PET-OMAD-S (machine-learned potential) run on rhombohedral InScN2 (R3m, no. 160) (remark: without LO-TO splitting) finished: ω_max(Γ) = 584 cm-1
TPSS run on calcite-type magnesium carbonate, biaxial ε∥ = -0.5%, (0001) plane finished: atomic volume = 9.4 Å^3/atom [experiment: unstrained MgCO3 (R-3c): volume 9.32 Å³/atom (diffraction)]
PET-OMAD-S (machine-learned potential) run on Au (Fm-3m), at 4.5 GPa finished: compression modulus = 187 GPa [experiment: Au (fcc, Fm-3m) at ambient pressure: bulk modulus 180 GPa]
PBEsol run on AlB2-type yttrium disilicide finished: D(E) averaged from about 0.2 eV below to about 0.2 eV above EF = 0.618 states/eV per atom, ⟨vF⟩ = 6.561 10⁵ m/s, free-carrier plasma energy averaged over all directions = 6.867 eV, Drude ħω_p (ab-plane component) = 7.440 eV, intraband plasma energy for polarisation parallel to the c axis = 5.549 eV, (ρλ)_avg over directions = 7.742 10⁻¹⁶ Ω m²
PET-OMAD-S (machine-learned potential) run on defect chalcopyrite zinc gallium telluride finished: Voigt–Reuss–Hill shear modulus = 20.66 GPa, isotropic Young's modulus in the Voigt–Reuss–Hill (VRH) scheme = 51.26 GPa, C11 = 49.69 GPa, C12 = 21.97 GPa, C13 = 25.12 GPa, C33 = 52.72 GPa
non-SCC DFTB (tight binding) run on cubic boron nitride (BN) (F-43m, no. 216), +1.2% [110] uniaxial strain finished: mh* (harmonic average over directions) = 0.637 mₑ, ΔE vs. the undeformed cell = 1.808 meV per atom, σ (uniaxial, tension positive) = 7.473 GPa
r2SCAN run on face-centered cubic zirconium finished: atomic volume = 23.3 Å^3/atom [experiment: Zr (Im-3m): volume 23.72 Å³/atom (diffraction)]
PBEsol run on YNiSb (F-43m), +1.2% biaxial strain in the (001) plane finished: ΔE vs. the undeformed cell = 4.031 meV per atom, average of the two in-plane principal stresses (tension taken as positive) = 2.655 GPa
PET-MAD-S 1.6 (machine-learned potential) run on D022 NbPd3 (I4/mmm, no. 139) finished: atomic volume = 15.3 Å^3/atom [experiment: volume 14.90 Å³/atom (diffraction)]
PET-OMAD-S (machine-learned potential) run on rhombohedral MgGeO2 (R-3m, no. 166) finished: C44 = 108.6 GPa, Poisson's ratio (Hill) = 0.186, longitudinal sound velocity vl (polycrystalline) = 7.659 km s⁻¹, isotropic aggregate VS = 4.759 km s⁻¹, Debye temperature from elastic constants = 697.6 K
r2SCAN run on hexagonal MgAl7 (P-6m2, no. 187) (remark: doubtful: it includes the strain energy of another functional's geometry) finished: mixing energy relative to Mg and Al in the P63/mmc structure = 6.323 meV per atom
RPBE run on tetragonal carbon dioxide (CO2) (I-42d, no. 122) finished: formation energy = -0.79 eV/atom
PBEsol run on half-Heusler MgCuSn finished: D(E) averaged from about 0.2 eV below to about 0.2 eV above EF = 0.341 states/eV per atom, ⟨vF⟩ = 9.984 10⁵ m/s, Voigt–Reuss–Hill shear modulus = 38.86 GPa, isotropic Young's modulus in the Voigt–Reuss–Hill (VRH) scheme = 98.83 GPa, C11 = 122.2 GPa, C12 = 47.05 GPa
r2SCAN run on AlB2-type NbB2 (P6/mmm), +1% uniaxial strain along [11-20] finished: lowest optical-branch frequency at the BZ center (negative for an imaginary mode) = 413.9 cm-1, electron-phonon coupling parameter = 0.820, average distance an electron travels between collisions at 300 K = 6.692 nm [experiment: unstrained NbB2 (P6/mmm): electron–phonon coupling constant 0.36 (polycrystal, by McMillan's formula, McMillan formula from calorimetric Tc and Debye temperature)]
PET-OMAD-S (machine-learned potential) run on 3C-carborundum, +2% [001] uniaxial strain, lateral dimensions fixed finished: ΔE vs. the undeformed cell = 4.763 meV per atom, σ (uniaxial, tension positive) = 7.337 GPa
PBEsol run on tetragonal TiVB2 (P4/mmm, no. 123) finished: D(E) averaged from about 0.2 eV below to about 0.2 eV above EF = 0.380 states/eV per atom, ⟨vF⟩ = 5.873 10⁵ m/s, Voigt–Reuss–Hill shear modulus = 122.1 GPa, isotropic Young's modulus in the Voigt–Reuss–Hill (VRH) scheme = 307.8 GPa, C11 = 363.8 GPa, C12 = 207.2 GPa
r2SCAN run on hexagonal boron monophosphide (BP) (P63/mmc, no. 194) finished: formation energy = 0.86 eV/atom [experiment: BP (F-43m): formation enthalpy -115 kJ/mol (give or take 0.024, from β-rhombohedral boron and white phosphorus, at 298 K, by fluorine combustion calorimetry)]
vdW-DF-cx run on GaAlN2 (R3m) finished: CBM effective mass = 0.23 mₑ
PBEsol run on macedonite (lead(II) titanate), biaxial ε∥ = +0.8%, (001) plane (remark: doubtful) finished: c lattice constant = 4.160 angstrom, relative change in the (001) interplanar spacing = -2.314 % [experiment: unstrained PbTiO3 (tetragonal perovskite (E2_1), P4mm): a = 3.9, c = 4.14 Å]
PET-OMAD-S (machine-learned potential) run on 2H-AgInO2 (P63/mmc) finished: atomic volume = 14.7 Å^3/atom [experiment: AgInO2 (R-3m): volume 14.63 Å³/atom (diffraction)]
LDA run on cubic YC6 (Pm-3m, no. 221) (remark: without LO-TO splitting) finished: ω_max(Γ) = 1589 cm-1
HSE06@PBE run on vacancy-ordered double perovskite cesium hexachlorotellurate(IV) (Fm-3m, no. 225) finished: computed direct band gap = 3.671 eV
PBEsol run on rhombohedral NaSbTe2 (R-3m, no. 166) (remark: without LO-TO splitting) finished: ω_max(Γ) = 164 cm-1
PBE run on trigonal AuCu2In (P3m1, no. 156), same cell size and shape as AuAg2In finished: D(E) averaged from about 0.2 eV below to about 0.2 eV above EF = 0.294 states/eV per atom
PBEsol run on VTiSi4 (F222), on the lattice of HfTiSi4 finished: D(E) averaged from about 0.2 eV below to about 0.2 eV above EF = 0.370 states/eV per atom, free-carrier plasma energy averaged over all directions = 3.552 eV, (ρλ)_avg over directions = 20.30 10⁻¹⁶ Ω m²
r2SCAN run on AlB2-type scandium diboride finished: electrical resistivity at 300 K = 8.8 μΩ-cm [experiment: resistivity 55 μΩ cm]
PBE run on MgCdTe2 (P-4m2) finished: mh* (harmonic average over directions) = 0.289 mₑ
MACE-MPA-0 (machine-learned potential) run on cubic CaAl6 (Pm-3m, no. 221) finished: formation energy = 0.55 eV/atom
PET-OMAD-S (machine-learned potential) run on tetragonal HfTi (P4/mmm, no. 123) finished: atomic volume = 19.1 Å^3/atom
SevenNet-l3i5 (machine-learned potential) run on rhombohedral NaNCO (R3m, no. 160) finished: formation energy = -1.01 eV/atom [experiment: formation enthalpy -405 kJ/mol (298.15 K, critically evaluated thermochemical data)]
r2SCAN run on NaCl-type scandium monosulphide finished: C44 = 37.91 GPa, free-carrier plasma energy averaged over all directions = 6.686 eV, (ρλ)_avg over directions = 8.671 10⁻¹⁶ Ω m², Poisson's ratio (Hill) = 0.267, longitudinal sound velocity vl (polycrystalline) = 7.166 km s⁻¹, isotropic aggregate VS = 4.042 km s⁻¹
PBEsol run on niccolite (nickel monoarsenide), pressure: 15 GPa finished: lattice constant a = 3.502 angstrom, c lattice constant = 4.814 angstrom, density ρ = 8.677 g/cm^3, mean NN distance = 2.353 angstrom, minimum first-shell distance around As = 2.353 angstrom, maximum distance from As to its first-shell neighbors = 2.353 angstrom [experiment: NiAs (B8_1, P63/mmc) at ambient pressure: a = 3.619, c = 5.044 Å; NiAs (hexagonal, P63/mmc) at ambient pressure: density 7.57 g/cm³]